DFT results

Gd-211 (BaGd2CuO5) by DFT-HSE06 -> calculated VBM–CBM gap 3.63 eV
orthorhombic MgFe2O4 (#74), based on the r²SCAN + U crystal structure by LC-ωPBE -> calculated VBM–CBM gap 8.00 eV
perovskite BaZrS3 by DFT-HSE06 -> calculated VBM–CBM gap 1.82 eV [measured: band gap 1.83 eV (distorted perovskite, powder, diffuse reflectance and transmittance)]
wurtz-stannite AgCd2GaS4 by SCAN -> calculated VBM–CBM gap 1.51 eV [measured: optical gap 2.15 eV (orthorhombic, 300 K)]
cubic MgS (#216), geometry: r2SCAN by DD-r2SCANH -> calculated VBM–CBM gap 5.69 eV
tetragonal AgInS2, geometry: r2SCAN by r2SCANh -> calculated VBM–CBM gap 1.42 eV [measured: band gap 1.9 eV (chalcopyrite)]
uvarovite garnet Ca3Cr2Si3O12 by revTPSS -> calculated VBM–CBM gap 2.72 eV
P-phase NaNbO3 (Pbcm), on the r2SCAN structure by DFT-HSE06 -> calculated VBM–CBM gap 3.85 eV [measured: band gap 3.4 eV (approximate typical value)]
orthorhombic Cs3Cu2I5 (#62) by HSE06, corrected for spin-orbit coupling -> calculated VBM–CBM gap 3.55 eV [measured: optical gap 4.1 eV (300 K, lowest peak of the photoluminescence excitation spectrum)]
orthorhombic PbHfO3 (#55) by HSE06+D3 -> calculated VBM–CBM gap 3.75 eV [measured: band gap 3.4 eV (perovskite, optical measurement)]
ferroelectric LiNbO3 (R3c) by vdW-DF2 -> calculated VBM–CBM gap 3.37 eV [measured: optical gap 3.8 eV (single crystal, approximate, absorption edge at 330 nm)]
chalcopyrite LiGaTe2 (I-42d), on the r2SCAN+rVV10 structure by r2SCANh -> calculated VBM–CBM gap 2.56 eV [measured: band gap 2.31 eV (chalcopyrite)]
tetragonal RbSn2Br5 (#140), using the r2SCAN-rVV10 relaxed structure by QSGW -> calculated VBM–CBM gap 4.62 eV [measured: optical gap 3.08 eV (powder, 295 K, diffuse reflectance)]
orthorhombic BaNiF4 (#36) by RPBE -> calculated VBM–CBM gap 1.73 eV
melilite-type Sr2CdGe2OS6, geometry: r2SCAN by G0W0@PBE -> calculated VBM–CBM gap 4.01 eV [measured: band gap 3.62 eV (tetragonal)]
delafossite CuInO2 (R-3m) by r2SCAN0 -> calculated VBM–CBM gap 2.77 eV